First-principles data

Ru2CuAl6 (C2/m, no. 12), pressure: 5 GPa by optB88-vdW → volume 14 Å³/atom
In4AlAsSb4 (R-3m) by DFT (LDA) → formation energy 0.0 eV/atom
ZrSn4S8Se2 (P3m1, no. 156) by optB88-vdW → mean electron effective mass 0.58 m_e
Al3NPAs (P3m1, no. 156), under biaxial strain of -1.6% in the (0001) plane by DFT (LDA) → energy relative to the unstrained cell 5.097 meV/atom, mean in-plane stress, positive in tension -2.778 GPa
ScSnGeSbSe5 (P3m1, no. 156), under biaxial strain of -2% in the (0001) plane by rVV10 → strain normal to the (0001) plane 1.659 %
TaNbCN (R3m, no. 160) by AM05 → density of states within about 0.2 eV of the Fermi level 0.297 states/eV per atom, mean Fermi velocity 7.894 10⁵ m/s
Cu7In3 (C2, no. 5) by DFT-PBE → formation energy 0.1 eV/atom; vs measured: Cu7In3 (δ, P-1): formation enthalpy = -85 kJ/mol
PtTi2 (Fm-3m, no. 225) by DFT-PBEsol → density of states within about 0.2 eV of the Fermi level 1.018 states/eV per atom, shear modulus (Hill average) 29.17 GPa, Young's modulus (Hill average) 82.13 GPa, elastic constant C11 195.2 GPa, elastic constant C12 124.8 GPa, elastic constant C44 25.71 GPa
Ru3IrO8 (C2/m, no. 12), biaxially strained by +1.5% in the (001) plane, cell otherwise fixed by GFN1-xTB (tight binding) → energy relative to the unstrained cell 6.122 meV/atom, mean in-plane stress, positive in tension 5.596 GPa
ordered PtS0.25SeTe0.75 (Pm, no. 6) by r2SCAN+D3(BJ) → volume 22 Å³/atom
ZrTiTa2Si2 (Amm2), at 6 GPa by DFT-r2SCAN → density of states within about 0.2 eV of the Fermi level 0.722 states/eV per atom
SnO, two-dimensional structure, in-plane strain: -2%, biaxial by DFT-PBE → electron affinity 2.4 eV
BaH2 (Fm-3m) by PET-OMat-S (machine-learned potential) → formation energy -0.5 eV/atom; vs measured: BaH2 (Pnma): formation enthalpy = -179 kJ/mol (at 298 K, by solution calorimetry)
NaSn2As2 (R-3m, no. 166) by DFT-r2SCAN → lattice constant a 4.027 Å, lattice constant c 27.66 Å, density 5.261 g/cm³, mean distance to the nearest neighbour 2.769 Å, shortest distance from Sn to its first shell of neighbours 2.690 Å, longest distance from Sn to its first shell of neighbours 2.690 Å; vs measured: a = 4.006, c = 27.581 Å (diffraction)
Ni4AuCuSn2 (R-3m, no. 166), under biaxial strain of +1.5% in the (0001) plane by DFT-PBE → theoretical band gap 0.0 eV
LaMgBiSb (P4/nmm) by DFT-PBE → lowest optical phonon at the zone centre (negative if imaginary) 48.46 cm⁻¹